Simulation summary

Task: estimate the PBE+D3(BJ) result for ordered HfS0.5Se1.5 [P-3m1, No. 164].
Answer: volume 24 Å³ per atom

Q: What does rev-vdW-DF2 give for ZrBeCTe [R3m, No. 160]?
A: The volume is 17 Å³ per atom.

Task: estimate the PW91 result for NbV2TiO8 [Pm, No. 6].
Answer: volume 17 Å³ per atom

Task: estimate the DFT (PBEsol) result for SiWO5 [Amm2].
Answer: volume 11 Å³ per atom

Task: estimate the DFT (PBEsol) result for ordered Hf0.25Ti0.75N [Cmmm, No. 65] ((001)-plane biaxial strain: -1%).
Answer: volume 10 Å³ per atom

In the lab, unstrained CuAl2 (I4/mcm) shows a volume of 14.96 Å³/atom (diffraction).
Task: estimate the EAM (force field) result for CuAl2 [C2/m, No. 12] ((001)-plane biaxial strain: +1%).
Answer: volume 14 Å³ per atom

Q: What does RPBE give for ordered NbGa0.75Al0.25 [Pmmm, No. 47]?
A: The volume is 17 Å³ per atom.

Task: estimate the DFT (r2SCAN) result for Sc2AlN3 [P-3m1].
Answer: volume 10 Å³ per atom